First-principles data

At the rev-vdW-DF2 level, MoO$_5$Sn [P2$_1$/m, No. 11] (remark: doubtful: the k-points may have missed a band edge, or a crossing of bands) shows an effective mass of electrons of 3.10 m_0.
According to optB88-vdW, C$_5$TiW$_3$Zr [R3m, No. 160] has a near-Fermi-level density of states (DOS, window half-width ≈ 0.2 eV) of 0.441 states/eV per atom.
According to Stillinger-Weber (force field), Hg$_2$Te$_3$Zn [Imm2, No. 44] ((010)-plane biaxial strain: +1.5%) has a lowest zone-center optical phonon frequency (negative if imaginary) of 47.63 cm⁻¹.
According to PET-MAD-S 1.6 (machine-learned potential), AsNb$_2$P [Imm2, No. 44] (ε$_{biax}$ = +1% in the (001) plane, all other strains zero) has a ΔE vs. the undeformed cell of 4.150 meV/atom and a mean in-plane normal stress in the tension-positive convention of 3.891 GPa.
At the PET-OMAD-S (machine-learned potential) level, α-silicon nitride [P31c, No. 159] (-1% strain applied along the [11$\bar{2}$0] axis) shows a ΔE vs. the undeformed cell of 1.031 meV/atom and a stress along the uniaxial loading direction (positive for tension) of -3.166 GPa.
According to DFT (PBE), MgSnSb₂ [R3m, #160] (on the lattice of MgSnBi2) has a mean Fermi velocity ⟨v$_F$⟩ of 3.211 10⁵ m/s.
According to RPBE, Mg$_2$O$_5$Zn$_3$ [Imm2, No. 44] has a m$_h$* (harmonic average over directions) of 1.232 m_0.
At the DFT (PBE) level, Fe4Zr2Ti2Ge7 [Fmm2] shows a largest atomic spin magnetic moment of 1.410 μ_B.
At the SCAN level, Al$_3$FeNi$_3$Zn [P4mm, No. 99] (remark: doubtful: it includes the strain energy of another functional's geometry) shows a ΔH$_f$ of -0.51 eV atom⁻¹.
According to revPBE, Ca3MnReS7 [I4mm] (remark: doubtful) has a magnetic moment of 0.30 μB/atom.
At the DFT (PBEsol) level, AgCl$_6$Cs$_2$Y [Fm$\bar{3}$m, No. 225] ((001)-plane biaxial strain: +1%) shows a one-third of the trace of the high-frequency dielectric tensor of 3.293, a static refractive index n(0) averaged over directions of 1.815 and a birefringence n$_∥$ − n$_⊥$ relative to the optic axis of 0.011.
According to DFT (LDA), MgO$_2$Zn [P4/mmm, No. 123] (+1% strain applied along the [100] axis) (remark: without LO-TO splitting) has a highest Γ-point phonon frequency of 522 cm⁻¹.
According to SevenNet-l3i5+D3(BJ) (machine-learned potential), Li8GeO6 [R-3] has a single-crystal elastic constant C44 of 80.21 GPa, a Poisson's ratio (Voigt–Reuss–Hill average) of 0.231, a polycrystalline longitudinal sound velocity of 7.854 km s⁻¹, a S-wave velocity of the polycrystalline material of 4.643 km s⁻¹ and a Debye temperature (elastic) of 767.2 K.
According to DFT (r2SCAN), magnesium tin nitride (MgSnN$_2$) [P3m1, No. 156] has a lowest zone-center optical phonon frequency (negative if imaginary) of 135.0 cm⁻¹.
According to HSE06@PBE, antifluorite sodium telluride (+2.4% strain applied along the [111] axis) has a theoretical band-gap energy of 2.65 eV.
At the DFT (PBEsol) level, Zr2InS3 [P-3m1] (on the lattice of Zr2InSe3) shows a near-Fermi-level density of states (DOS, window half-width ≈ 0.2 eV) of 0.553 states/eV per atom.
According to DFT (PBE), α-quartz SiO2 [P3221] (+1% biaxial strain in the (0001) plane) has a ΔE vs. the undeformed cell of 0.345 meV/atom and a mean in-plane normal stress in the tension-positive convention of 0.802 GPa.
At the DFT (PBEsol) level, CaCd$_2$ [Imma, No. 74] (remark: doubtful) shows a unit-cell edge length c of 8.356 Å.
At the PET-MAD-S 1.6 (machine-learned potential) level, CaClNSn [R3m, No. 160] shows a Voigt–Reuss–Hill shear modulus of 14.56 GPa, a Young's modulus (Voigt–Reuss–Hill average) of 37.68 GPa, a single-crystal elastic constant C11 of 89.74 GPa, a single-crystal elastic constant C12 of 42.92 GPa, a single-crystal elastic constant C13 of 7.76 GPa and a single-crystal elastic constant C33 of 31.05 GPa.
At the DFT (PBE) level, magnesium metagermanate (MgGeO$_3$) [R$\bar{3}$, No. 148] (at the lattice parameters of MgSiO$_3$) shows a m$_h$* (harmonic average over directions) of 1.558 m_0.
According to DFT (PBEsol), N$_6$Nb$_5$ [P6$_3$/mcm, No. 193] ((0001)-plane biaxial strain: +1.5%) has a volume per atom of 11.1 A^3/atom. Experiment gives unstrained N6Nb5 (P63/mcm) a volume of 11.02 Å³/atom (diffraction).
According to revPBE+D3(BJ), AlCu$_2$LaO$_4$ [C2/m, No. 12] (P = 10 GPa) has a theoretical direct band gap of 1.656 eV.
At the MACE-MPA-0 (machine-learned potential) level, LiNb2O5 [Cmmm] (+1.5% uniaxial strain along [010]) (remark: doubtful: it relaxed to a cell whose proportions differ from the given one's by over 8%) shows a volume per atom of 12.9 A^3/atom.
According to DFT (PBE), AgCuNi$_4$Sn$_2$ [P4/mmm, No. 123] (ε$_{biax}$ = -3% in the (100) plane, all other strains zero) has a near-Fermi-level density of states (DOS, window half-width ≈ 0.2 eV) of 0.544 states/eV per atom, a ΔE vs. the undeformed cell of 28.37 meV/atom and a mean in-plane normal stress in the tension-positive convention of -11.57 GPa.